DFT results

At the vdW-DF-C09 level, the (010) surface of CaBi<sub>2</sub>O<sub>4</sub> in C2/m, #12 (8.8 Å thick layer) shows a theoretical smallest direct gap of 1.779 eV. According to HISS, Pb<sub>5</sub>SSe<sub>2</sub>Te<sub>2</sub> in I4mm, #107 has a theoretical smallest direct gap of 1.004 eV and a hole mass (harmonic mean over directions) of 0.211 m_e. At the HSE12+SOC level, a (010)-oriented film of Pb<sub>3</sub>Sn<sub>2</sub>Se<sub>5</sub> (slab thickness ca. 9 Å, Miller indices {100} referred to the underlying cubic lattice) shows a theoretical smallest direct gap of 0.415 eV. As measured, HGaO2 (α, orthorhombic, Pnma) has an optical gap of 5.27 eV (direct allowed, sol-gel film on quartz annealed at 300 C, UV-VIS absorption). At the HSE12 level, the (010) surface of alpha-HGaO2 in Pnma (5.9 Å film) shows a theoretical smallest direct gap of 5.301 eV. According to HISS, the (11-20) surface of RbCdInCl<sub>6</sub> in P312, #149 (13.3 Å thick layer) has a theoretical smallest direct gap of 5.287 eV. According to GW (G₀W₀@r²SCAN), the (100) surface of AgTaO<sub>3</sub> (silver tantalate) in P4/mbm, #127 (5.5 Å thick layer) has a theoretical smallest direct gap of 4.977 eV. According to r2SCAN meta-GGA, the (100) surface of Ca<sub>2</sub>HfO<sub>4</sub> in Pbam, #55 (8.5 Å thick layer) has a theoretical smallest direct gap of 2.791 eV. Experiment gives SrTiO3 (cubic perovskite, Pm-3m) a smallest direct gap of 3.75 eV. At the HISS level, SrTiO<sub>3</sub> (strontium titanium oxide) in R-3, #148 shows a theoretical smallest direct gap of 6.243 eV. At the HSE12 level, the (101) surface of RbCaCl<sub>3</sub> (rubidium calcium trichloride) in P4/mbm, #127 (4.4 Å thick layer) shows a theoretical smallest direct gap of 6.764 eV. At the HSE06 hybrid DFT level, the (010) surface of Ba<sub>2</sub>ThAg<sub>2</sub>Se<sub>5</sub> in C2/m, #12 (8.7 Å thick layer) shows a theoretical smallest direct gap of 2.277 eV. In experiments on bulk PbSbO2I (alloy, I4/mmm), the band gap is 2.48 eV (UV/Vis diffuse reflectance). At the r2SCAN meta-GGA level, the (110) surface of PbSbO<sub>2</sub>I in P2<sub>1</sub>/m, #11 (11.0 Å thick layer) shows a theoretical smallest direct gap of 2.750 eV. According to DFT (PBEsol), Rb<sub>2</sub>MgFeH<sub>6</sub> in P-3m1, #164 has a theoretical smallest direct gap of 1.479 eV. At the r²SCAN+D3(BJ) level, ordered Cs<sub>0.75</sub>Na<sub>0.25</sub>Te in Immm, #71 shows a theoretical smallest direct gap of 0.988 eV. At the optPBE-vdW level, the (110) surface of Ag2CdSiS2Se2 in Fmm2 (8.5 Å film) shows a theoretical smallest direct gap of 0.325 eV. According to HSE06 hybrid DFT, the (001) surface of Ca2PN3 in Cmce (16.8 Å film) has a theoretical smallest direct gap of 3.488 eV. At the HSE06 hybrid DFT level, the (010) surface of BaPb<sub>4</sub>Se<sub>5</sub> in Immm, #71 (6.2 Å thick layer) shows a theoretical smallest direct gap of 1.820 eV. At the HSE06 hybrid DFT level, the (11-20) surface of InAl<sub>4</sub>N<sub>2</sub>P<sub>3</sub> in R3m, #160 (3.6 Å thick layer) shows a theoretical smallest direct gap of 2.837 eV. According to HISS, a nanosheet of HfZr<sub>2</sub>TiS<sub>8</sub> in Pm, #6 (2-layer-thick film) has a theoretical smallest direct gap of 1.935 eV and a hole mass (harmonic mean over directions) of 0.261 m_e. At the HSE06+D3(BJ) level, a nanosheet of In<sub>5</sub>Ga<sub>3</sub>Te<sub>4</sub>Se<sub>4</sub> in Cm, #8 (layer count 1) shows a theoretical smallest direct gap of 1.592 eV. At the r2SCAN meta-GGA level, the (110) surface of TiSnS<sub>2</sub>Se<sub>2</sub> in Imm2, #44 (10.2 Å thick layer) shows a theoretical smallest direct gap of 0.691 eV. According to MS0, the (11-20) surface of Mg<sub>2</sub>Zn<sub>3</sub>STe<sub>4</sub> in R3m, #160 (8.6 Å thick layer) has a theoretical smallest direct gap of 2.432 eV. At the r²SCAN+D3(BJ) level, a nanosheet of TiS<sub>2</sub>I<sub>2</sub> in P-1, #2 (2-layer-thick film) shows a theoretical smallest direct gap of 1.035 eV. At the GW (G₀W₀@r²SCAN) level, the (10-10) surface of ScAl<sub>5</sub>N<sub>6</sub> in P31m, #157 (9.6 Å thick layer) shows a theoretical smallest direct gap of 5.024 eV. According to HSE06 hybrid DFT, Rb<sub>2</sub>Ni<sub>3</sub>S<sub>4</sub> in Fmmm, #69 has a theoretical smallest direct gap of 2.602 eV. At the HSE12+SOC level, the (101) surface of BaAlSiF in P4/nmm, #129 (11.5 Å thick layer) shows a theoretical smallest direct gap of 0.417 eV. According to HSE03, CsLiTeCl<sub>6</sub> in P312, #149 has a theoretical smallest direct gap of 3.754 eV. At the DFT (PBEsol) level, the (010) surface of Cs<sub>2</sub>AgVS<sub>4</sub> in Fddd, #70 (17.4 Å thick layer) shows a theoretical smallest direct gap of 0.948 eV. At the HSE06 hybrid DFT level, the (11-20) surface of SrLaAsS in R3m, #160 (4.3 Å thick layer) shows a theoretical smallest direct gap of 2.316 eV. At the HSE06 hybrid DFT level, the (11-20) surface of Na<sub>4</sub>AgCl<sub>5</sub> in R-3m, #166 (5.9 Å thick layer) shows a theoretical smallest direct gap of 4.022 eV. In the lab, bulk TiO2 (brookite, Pbca) shows a band gap of 3.2 eV. At the HSE06 hybrid DFT level, the (010) surface of brookite TiO2 in Pbca (9.2 Å film) shows a theoretical smallest direct gap of 4.107 eV. At the HISS level, SrScAgSSe<sub>2</sub> in Cmcm, #63 shows a theoretical smallest direct gap of 2.695 eV. At the HSE06 hybrid DFT level, the (110) surface of Al2SiS in I-42d (15.7 Å film) shows a theoretical smallest direct gap of 1.252 eV.